Simulation summary

wurtzite ZnS (space group P63mc), (11-20) surface, 7.7 Å film; PBE+D3(BJ); electron affinity (EA) 3.60 eV; vs expt.: ZnS (cubic, F-43m): electron affinity = 3.9 eV (298 K)
Ti8C5 (space group #166), neutral point defect V(C) (site 1 of 3), 26 atoms/cell; r2SCAN meta-GGA; avg. 1NN radial relaxation around the defect (+ outward, − inward) 0.061 angstrom; largest atomic shift in the host crystal 0.070 angstrom
(11-20)-oriented In2AsSb surface (space group #160), 4.5-Å-thick slab; DFT (PBEsol); electron affinity (EA) 3.71 eV
Pd2Ni3 (space group #12); DFT (PBE); shortest interatomic distance d_min 2.523 angstrom
TiSiC2 (space group #186), point defect Hf(Ti), sublattice concentration 1/8; LAK; calculated largest energy gap near the Fermi level 1.567 eV; calculated HOMO-LUMO gap 1.567 eV
Al3PSb2 (space group Cm); r2SCAN meta-GGA; Sb–neighbour distance averaged over the 4 closest atoms 2.651 angstrom
(001)-oriented B31 manganese phosphide surface, 11.7-Å-thick slab; DFT (PBEsol); magnetization M 0.84 μB per atom
(11-20)-oriented Ga2AlP2As surface (space group #156), 7.9-Å-thick slab; r2SCAN+D3(BJ)-ATM; E_vac − E_VBM 5.61 eV
SnGeSiN4 (space group #9), point defect Nb(Sn), sublattice concentration 1/4; TPSS; total spin magnetic moment of the cell 0.926 μ_B; maximum atom-resolved spin moment 0.533 μ_B
(100)-oriented HfZrN surface (space group #65), 3.7-Å-thick slab; DFT (PBEsol); density of states N(E) averaged over approximately E_F ± 0.2 eV 0.779 states/eV per atom
(100)-oriented ZrPtSi2 surface (space group #31), 4.1-Å-thick slab; rev-vdW-DF2; work function 4.71 eV
(001)-oriented pyrite-type palladium diselenide surface, 12.5-Å-thick slab; rev-vdW-DF2; density of states N(E) averaged over approximately E_F ± 0.2 eV 0.455 states/eV per atom
(001)-oriented diamond-cubic germanium surface (space group #227), 7.2 Å layer with hydrogen surface passivation; r2SCAN meta-GGA; E_vac − E_VBM 5.11 eV
TaMoN (space group P4/nmm), (100) surface, 7.7 Å film; DFT (PBEsol); surface energy 3.48 J/m²
antimony phosphate (SbPO4) (space group #11), isolated sheet, thickness of 2 layers; DFT-LDA (remark: doubtful); effective mass of electrons 4.07 m_0
WZ aluminum arsenide; DFT (PBEsol); atomic volume 22.9 Å^3/atom; vs expt.: AlAs (F-43m): volume = 22.67 Å³/atom (diffraction)